Crystal & Space group & Case & Theory & Remark & Atomic volume [A^3/atom] & experiment \\
\hline
Sc$_{2}$LaCu & P4mm & - & LDA & doubtful & 22.2 & - \\
BaAg$_{2}$TiF$_{8}$ & P2/m & -0.75% (100) biaxial strain & r²SCAN & - & 15.6 & - \\
Hf$_{3}$Al$_{4}$B$_{2}$ & R32 & - & r²SCAN & - & 15.2 & - \\
HfTaSi & P4/nmm & - & PET-OMat-S (machine-learned potential) & - & 17.9 & - \\
SrFe2O6 & P-31m & - & SevenNet-l3i5 (machine-learned potential) & not the ground state & 13.0 & - \\
Ru2Ag & P-6m2 & - & PET-OMat-S (machine-learned potential) & - & 15.0 & - \\
Mg$_{2}$Cd$_{2}$TeS$_{3}$ & Cm & - & HSE06 & - & 26.3 & - \\
rock-salt SrO & Fm-3m & -0.8% uniaxial strain along [111] & r²SCAN+D4 & - & 17.0 & unstrained SrO (Fm-3m): volume = 17.19 Å³/atom (298 K, diffraction) \\
ordered Ga$_{0.25}$In$_{0.75}$As & P2/m & under an applied pressure of 6 GPa & HSEsol & - & 20.1 & - \\
WNi$_{2}$ & Immm & -2% (001) biaxial strain & HSE06 & - & 11.7 & - \\
Cs$_{3}$K$_{2}$AgSb$_{2}$ & R$\bar{3}$m & -1.5% (0001) biaxial strain & r²SCAN & - & 40.8 & - \\
YSc$_{4}$AlN$_{6}$ & Pmmm & - & vdW-DF3-opt2 & - & 11.5 & - \\
InGaBi2S2 & Cm & - & SevenNet-0+D3(BJ) (machine-learned potential) & - & 25.9 & - \\
Ca$_{3}$PbF$_{8}$ & Pm$\bar{3}$m & - & PET-MAD-S 1.6 (machine-learned potential) & - & 14.5 & - \\
Ge$_{2}$SiN$_{4}$ & Fd$\bar{3}$m & +1% (111) biaxial strain & PBEsol & - & 9.6 & - \\
Ti3PdAg2 & P4/mmm & - & r²SCAN & - & 16.5 & - \\